Calculated properties

C6Br8O4 (P-1, #2), under an applied pressure of 3 GPa by LDA -> mean electron mass 1.69 electron masses
1T-PtSe2 (P-3m1), +5.4% shear strain between [1-100] and [11-20] by rev-vdW-DF2 -> density of states within about 0.2 eV of the Fermi level 0.281 states/eV per atom, mean Fermi velocity 4.401 10⁵ m/s, energy relative to the unstrained cell 10.90 meV/atom, shear stress 3.166 GPa
GaSeF (P63mc, #186) by RPA@r2SCAN (remark: doubtful: it includes the strain energy of another functional's geometry) -> energy of formation -1.27 eV per atom
BaAg2O2 (I41/amd, #141) by MACE-MPA-0 (machine-learned potential) -> volume 19.7 Å³ per atom
La2Pd3CuGa4 (P-4m2, #115) by rMS-RPBEl (remark: doubtful: it includes the strain energy of another functional's geometry) -> energy of formation -0.78 eV per atom
C4H12CuN2O4 (P21/c, #14) by DD-r2SCANH -> computed band gap 7.14 eV
BiS2 (C2/m, #12) by HSE06+D3 -> mean distance from the Bi site to its first shell of neighbours 2.543 Å
WV2C (Cmcm, #63) by MS-B86bl (remark: doubtful: it includes the strain energy of another functional's geometry) -> energy of formation -0.26 eV per atom
MnI2 (C2/m), on the lattice of MnAt2 by MS1 -> largest spin moment on one atom 4.512 μB [experiment: unstrained MnI2 (CdI2 type, P-3m1): ordered moment = 4.6 μB (for Mn, helimagnetic phase)]
D019 V3Sn (P63/mmc), -1.5% biaxial strain in the (0001) plane by PET-MAD-S 1.6 (machine-learned potential) -> energy relative to the unstrained cell 5.015 meV/atom, mean in-plane stress, positive in tension -3.579 GPa
OsAsSe (P21/c, #14) by SCAN0 -> computed band gap 2.52 eV
BaNiS3 (P63/mmc) by LDA (remark: doubtful: it includes the strain energy of another functional's geometry) -> energy of formation -1.22 eV per atom
UCuP2 (I4/mmm) by PBEsol+SOC (remark: doubtful) -> net moment 0.28 μB per atom [experiment: saturation moment per atom = 0.245 μB (single crystal, magnetisation)]
Ag2SiTe3 (Imm2), -1.5% uniaxial strain along [100] by PBEsol -> energy relative to the unstrained cell 0.833 meV/atom, uniaxial stress, positive in tension -0.591 GPa
Ba5In (P4/mmm, #123) by PET-OMat-S (machine-learned potential) -> volume 56.1 Å³ per atom
CrZn (P4/nmm, #129) by MACE-MPA-0 (machine-learned potential) -> energy of formation 0.12 eV per atom